Compound, Space group, Case, Theory, Remark, ω_max(Γ) [cm^-1], lab value
Al5P4Sb, R3m, +1% biaxial strain parallel to (0001), r²SCAN, doubtful: the differences between the cells may be largely numerical noise or rounding; without LO-TO splitting, 465, -
GePtZr, F-43m, -, HSE, without LO-TO splitting, 216, -
InGaAl4N3P3, Cm, +1.5% uniaxial strain along [100], SevenNet-l3i5 (machine-learned potential), without LO-TO splitting, 620, -
AlIn2LaO6, R-3, -, SevenNet-l3i5 (machine-learned potential), without LO-TO splitting, 577, -
Al3IrMo3Ru, P3m1, -, PET-OMAD-S (machine-learned potential), without LO-TO splitting, 387, -
La2NNiPt, P4/mmm, -, PET-OMat-S (machine-learned potential), without LO-TO splitting, 674, -
Ra2CdSeO6, Fm-3m, -, r²SCAN, without LO-TO splitting, 645, -
Zr2AgGa, P4/mmm, -, HISS, without LO-TO splitting, 218, -
FeH6Mg2, Fm-3m, at 10 GPa, GGA-PBEsol, without LO-TO splitting, 1996, FeH6Mg2 (Fm-3m) at ambient pressure: highest zone-centre phonon = 1873 cm⁻¹ (Raman and inelastic neutron scattering)
NiAs-type AuSn, -, -, MACE-MPA-0 (machine-learned potential), without LO-TO splitting, 143, -
MoV2S6, R-3, -, vdW-DF, without LO-TO splitting, 397, -
In4SSe3, R3m, under uniaxial strain of -1% in the [11-20] direction, r2SCAN+D3(BJ), without LO-TO splitting, 270, -
CdO2Zn, Pmc21, -, r²SCAN, without LO-TO splitting, 538, -
cubic Na3Sb, Fm-3m, under uniaxial strain of +0.5% in the [001] direction, GGA-PBEsol, without LO-TO splitting, 167, -
Br6Rb3Y, R-3, at the lattice parameters of Rb3ScBr6, GGA-PBEsol, without LO-TO splitting, 197, -
As2GaIn, R-3m, -, PET-MAD-S 1.6 (machine-learned potential), without LO-TO splitting, 162, -
Al3InO8Zn2, R-3m, -, r2SCAN+D3(BJ)-ATM, without LO-TO splitting, 721, -
Cu2RuW, Ama2, -, SevenNet-l3i5 (machine-learned potential), without LO-TO splitting, 249, -
Hg3Te5Zn2, Imm2, -, PET-MAD-S 1.6 (machine-learned potential), without LO-TO splitting, 179, -
InN4ScY2, Cmmm, -, GGA-PBEsol, without LO-TO splitting, 615, -
F6IK, R-3, -, r2SCAN+D4, without LO-TO splitting, 570, -
Co2N, Pnnm, "[001], [100] shear strain component = +3.6%", r²SCAN, without LO-TO splitting, 620, -
GeHfO8Sn2, Immm, -, GGA-PBEsol, without LO-TO splitting, 797, -
I6MgRbSb, P312, -, GGA-PBEsol, without LO-TO splitting, 218, -